First-principles data

Task: estimate the HISS result for trigonal Co$_2$Ga$_2$Se$_5$ [P$\bar{3}$m1, trigonal].
Answer: theoretical energy band gap 0.0 eV

Q: What does HSE06+D3 give for triclinic C$_{34}$H$_{44}$ [P$\bar{1}$, triclinic] (at p = 3 GPa) (remark: doubtful)?
A: The harmonic average of the effective mass of holes over crystal directions is 4.133 m_e.

Q: What does PBEsol give for Fe3PtPd4 [Pmmm] (on the lattice of Fe3PtNi4)?
A: The theoretical energy band gap is 0.0 eV.

Q: What does MACE-MPA-0 (machine-learned potential) give for rocksalt CNb [Fm$\bar{3}$m, cubic] (biaxially strained by -0.8% in the (110) plane)?
A: The total energy per atom referenced to zero strain is 2.799 meV atom⁻¹ and the mean biaxial stress (tension positive) is -4.968 GPa.

Task: estimate the r²SCAN result for In3Ga3Al4P6Bi4 [Cm].
Answer: E$_{form}$ -0.2 eV/atom

Task: estimate the rigid-ion Morse (force field) result for orthorhombic ordered Ba$_{0.75}$Sr$_{0.25}$NiO$_2$ [Imm2, orthorhombic] (uniaxially strained by +0.5% along [001]) (remark: doubtful: it relaxed to a cell whose proportions differ from the given one's by over 8%).
Answer: total energy per atom referenced to zero strain 0.086 meV atom⁻¹ and axial stress under uniaxial loading (tensile positive) 0.328 GPa

Task: estimate the rev-vdW-DF2 result for trigonal Cr$_2$MnO$_8$ [P$\bar{3}$, trigonal] (↑↑↓ spin order).
Answer: avg. NN distance r$_{NN}$ 1.667 Å

Task: estimate the r2SCAN+D3(BJ) result for orthorhombic O$_2$Se [P2$_1$2$_1$2$_1$, orthorhombic] (remark: doubtful).
Answer: harmonic average of the effective mass of holes over crystal directions 4.980 m_e

Task: estimate the HSE12 result for beta′-MoO$_3$ [P2$_1$/c, monoclinic] (at p = 4.5 GPa).
Answer: theoretical minimum vertical band gap 3.541 eV
When MoO3 (orthorhombic alpha-MoO3, Pnma) is measured, the smallest direct gap is 3.2 eV (nanostructure, diffuse reflectance spectroscopy).

Task: estimate the r²SCAN result for trigonal ordered Mg$_{0.5}$Hg$_{0.25}$Cd$_{0.25}$Se [P31m, trigonal].
Answer: harmonic average of the effective mass of holes over crystal directions 0.347 m_e and energy relative to the ordered P3m1 structure 0.381 meV atom⁻¹

Task: estimate the r²SCAN result for orthorhombic Rh$_5$Sn$_3$ [Cmmm, orthorhombic] ((001) plane strained biaxially by -3.6%, remaining dimensions unchanged).
Answer: avg. NN distance r$_{NN}$ 2.638 Å, shortest Rh nearest-neighbour distance 2.575 Å and first-shell Rh bond distance (max.) 3.054 Å

Q: What does HSE06 give for orthorhombic ordered ZnSn$_{0.5}$Ge$_{0.5}$As$_2$ [Aem2, orthorhombic] (remark: doubtful: it includes the strain energy of another functional's geometry)?
A: The energy relative to the ordered I$\bar{4}$ structure is 30.48 meV atom⁻¹.

Task: estimate the PBEsol result for orthorhombic Al$_6$Cu$_2$Nb [Fmmm, orthorhombic].
Answer: density of states N(E) averaged over approximately E$_F$ ± 0.2 eV 0.415 states/eV per atom

Task: estimate the r²SCAN result for rhombohedral ordered Mg$_{0.6}$Hg$_{0.2}$Zn$_{0.2}$Se [R3m, rhombohedral].
Answer: E$_{form}$ -1.1 eV/atom

Q: What does r²SCAN give for trigonal Na$_2$Se$_2$Sr [P$\bar{3}$m1, trigonal] (biaxially strained by +2% in the (11$\bar{2}$0) plane)?
A: The mean atomic volume is 28 Å^3/atom.

Task: estimate the HSE06 result for cubic CsF$_6$V [F$\bar{4}$3m, cubic].
Answer: theoretical energy band gap 5.2 eV

Task: estimate the PBEsol result for alpha-Mg$_2$O$_7$V$_2$ ([010] axis strained by -3%, remaining dimensions unchanged).
Answer: frequency of the lowest Γ-point optical mode (negative values denote imaginary frequencies) 106.6 cm-1

Task: estimate the HSE06 result for Hf3Ru2Ni [P4/mmm].
Answer: theoretical energy band gap 0.0 eV

Task: estimate the r²SCAN result for FeCd2Al3Ga3 [P-62m].
Answer: density of states N(E) averaged over approximately E$_F$ ± 0.2 eV 0.482 states/eV per atom, spin polarisation near the Fermi level -41.10 % and max. atomic spin moment m$_s$ 1.500 μB

Q: What does LC-ωPBE give for PbCd2SeTe2 [P3m1] (at 2 GPa)?
A: The theoretical minimum vertical band gap is 5.396 eV.

Task: estimate the MACE-MPA-0 (machine-learned potential) result for tetragonal Au$_3$CoZr$_2$ [P4mm, tetragonal].
Answer: K$_0$ 159 GPa

Task: estimate the HSE06 result for monoclinic HfIn$_2$O$_7$Si [Cm, monoclinic].
Answer: shortest In nearest-neighbour distance 2.041 Å and first-shell In bond distance (max.) 2.486 Å

Task: estimate the r²SCAN result for monoclinic ordered KInS$_{1.5}$Te$_{0.5}$ [C2, monoclinic].
Answer: mean atomic volume 32 Å^3/atom

Q: What does mBEEF give for trigonal Ca$_2$HgO$_3$ [P$\bar{3}$m1, trigonal] (remark: doubtful)?
A: The harmonic average of the effective mass of holes over crystal directions is 0.886 m_e.